According to MS1, Rh4NiAl5 (space group P4/mmm) has a density of states within about 0.2 eV of the Fermi level of 0.344 states/eV per atom.
At the DFT-LDA level, Pu2Rh2In (space group P4/mbm) (+2.4% uniaxial strain along [100]) shows a density of states within about 0.2 eV of the Fermi level of 2.873 states/eV per atom, a spin polarisation near the Fermi level of 79.33 % and a largest spin moment on one atom of 4.812 μB.
According to vdW-DF2, cesium diuranate (Cs$_2$U$_2$O$_7$) (space group C2/m) (+1.5% biaxial strain in the (001) plane) has a volume of 21.6 Å³/atom.
At the MACE-MPA-0+D3(BJ) (machine-learned potential) level, Cs$_2$Rb$_2$TeSe (space group C2/c) (Imma order) shows a volume of 49.1 Å³/atom.
At the HSEsol level, skippenite (Bi$_2$Se$_2$Te) (+3.6% uniaxial strain along [0001], other dimensions held) shows a calculated band gap of 1.42 eV. In experiments on unstrained Bi2Se2Te (alloy, R-3m), the band gap is 0.25 eV (ARPES at 10-80 K).
At the WC level, KBiCl$_6$ (space group R$\bar{3}$m) shows a calculated smallest direct gap of 0.805 eV.
At the DFT (PBEsol) level, pyrite-type lead(IV) oxide (space group Pa$\bar{3}$) shows a volume of 12.9 Å³/atom. Measurements on PbO2 (P42/mnm) find a volume of 13.88 Å³/atom (diffraction).
According to PET-OMAD-S (machine-learned potential), SrMoNO$_2$ (space group P4/mmm) has a shear modulus (Hill average) of 111.3 GPa, a Young's modulus (Hill average) of 282.2 GPa, an elastic constant C11 of 369.2 GPa, an elastic constant C12 of 121.3 GPa, an elastic constant C13 of 97.67 GPa and an elastic constant C33 of 454.3 GPa.